Calculated properties

Calculations on TaWC2 (P4/mmm) ((001) plane strained biaxially by +1.5%) with GGA-PBEsol yield a unit cell dimension a of 3.149 Å, a cell parameter along the c axis of 4.386 Å, a crystal density of 14.85 g/cm^3, an avg. NN distance rNN of 2.193 Å, a shortest Ta–X distance (X in the first shell) of 2.193 Å and a d_max from Ta to its first coordination shell of 2.227 Å.
With GGA-PBEsol, we obtain for TiTaC2 (R-3m) (+1.6% strain applied along the [1-100] axis) a unit cell dimension a of 3.134 Å, a cell parameter along the c axis of 30.09 Å, a crystal density of 9.935 g/cm^3, an avg. NN distance rNN of 2.182 Å, a shortest Ta–X distance (X in the first shell) of 2.193 Å and a d_max from Ta to its first coordination shell of 2.232 Å.
Calculations on Sn3GeO4 (Cm) with rev-vdW-DF2 yield a unit cell dimension a of 5.025 Å, a lattice parameter b of 4.622 Å, a cell parameter along the c axis of 11.84 Å, a crystal density of 5.955 g/cm^3, an avg. NN distance rNN of 2.082 Å and a conventional unit cell angle β of 91.31 deg.
Calculations on LiZr2NiIn (Cmmm) ((001) plane strained biaxially by -1%) with GGA-PBE yield a unit cell dimension a of 10.03 Å, a lattice parameter b of 10.32 Å, a cell parameter along the c axis of 3.543 Å, a crystal density of 6.573 g/cm^3, an avg. NN distance rNN of 2.635 Å and a shortest Zr–X distance (X in the first shell) of 2.562 Å.
Calculations on Zn2Ga3AlO8 (R-3m) (+0.75% biaxial strain in the (0001) plane) with GGA-PBEsol yield a unit cell dimension a of 5.921 Å, a cell parameter along the c axis of 14.21 Å, a crystal density of 5.713 g/cm^3, an avg. NN distance rNN of 1.956 Å, a shortest O–X distance (X in the first shell) of 1.937 Å and a d_max from O to its first coordination shell of 2.003 Å.
Calculations on Ge2HfN4 (Pm) with GGA-PBEsol (remark: doubtful) yield a unit cell dimension a of 8.104 Å.
With r²SCAN, we obtain for ScBP2 (P-3m1) (5 GPa) a unit cell dimension a of 3.251 Å, a cell parameter along the c axis of 12.67 Å, a crystal density of 3.370 g/cm^3, an avg. NN distance rNN of 2.224 Å, a shortest B–X distance (X in the first shell) of 1.970 Å and a d_max from B to its first coordination shell of 1.970 Å.
Calculations on Sr5As3H (P6_3/mcm) with GGA-PBEsol yield a unit cell dimension a of 8.891 Å, a cell parameter along the c axis of 6.996 Å, a crystal density of 4.603 g/cm^3 and an avg. NN distance rNN of 2.994 Å. Measurements on it find a = 8.917, c = 7.302 Å (diffraction).
Calculations on HfZr2NbO8 (P-4m2) (8 GPa) with GGA-PBEsol yield a unit cell dimension a of 3.528 Å, a cell parameter along the c axis of 10.03 Å, a crystal density of 7.739 g/cm^3, an avg. NN distance rNN of 2.060 Å, a shortest Zr–X distance (X in the first shell) of 2.067 Å and a d_max from Zr to its first coordination shell of 2.069 Å.
Calculations on ZrPt3Se8 (C2/m) (+1.5% uniaxial strain along [001]) with PBE+D3(BJ) yield a unit cell dimension a of 22.16 Å, a lattice parameter b of 3.742 Å, a cell parameter along the c axis of 6.464 Å, a crystal density of 8.462 g/cm^3, an avg. NN distance rNN of 2.554 Å and a shortest Pt–X distance (X in the first shell) of 2.507 Å.
With GGA-PBE, we obtain for Sc2InAlN4 (P2/m) ((010) plane strained biaxially by -2%) a unit cell dimension a of 5.295 Å, a lattice parameter b of 3.224 Å, a cell parameter along the c axis of 5.409 Å, a crystal density of 5.491 g/cm^3, an avg. NN distance rNN of 2.151 Å and a shortest N–X distance (X in the first shell) of 2.088 Å.
With r²SCAN, we obtain for ScInO3 (R-3c) a unit cell dimension a of 5.509 Å, a cell parameter along the c axis of 14.06 Å, a crystal density of 5.601 g/cm^3 and an avg. NN distance rNN of 2.052 Å.
Calculations on MgZnW2O8 (P2) with GGA-PBEsol yield a unit cell dimension a of 4.683 Å, a lattice parameter b of 5.698 Å, a cell parameter along the c axis of 4.922 Å, a crystal density of 7.401 g/cm^3, an avg. NN distance rNN of 1.879 Å and a conventional unit cell angle β of 90.47 deg.
Calculations on Hf3Al3C5 (P63/mmc) (at 6 GPa) with GGA-PBE yield a unit cell dimension a of 3.300 Å, a cell parameter along the c axis of 27.18 Å, a crystal density of 8.763 g/cm^3, an avg. NN distance rNN of 2.115 Å, a shortest C–X distance (X in the first shell) of 1.905 Å and a d_max from C to its first coordination shell of 2.334 Å.
Calculations on B2NP (Cmm2) (1 GPa) with r2SCAN+D3(BJ) yield a unit cell dimension a of 2.818 Å, a lattice parameter b of 7.038 Å, a cell parameter along the c axis of 5.013 Å, a crystal density of 2.225 g/cm^3, an avg. NN distance rNN of 1.555 Å and a shortest B–X distance (X in the first shell) of 1.451 Å.
With GGA-PBEsol, we obtain for Y4Sc3InN8 (P2/m) (-1% strain applied along the [001] axis) a unit cell dimension a of 5.739 Å, a lattice parameter b of 3.332 Å, a cell parameter along the c axis of 10.88 Å, a crystal density of 5.800 g/cm^3, an avg. NN distance rNN of 2.308 Å and a shortest N–X distance (X in the first shell) of 2.267 Å.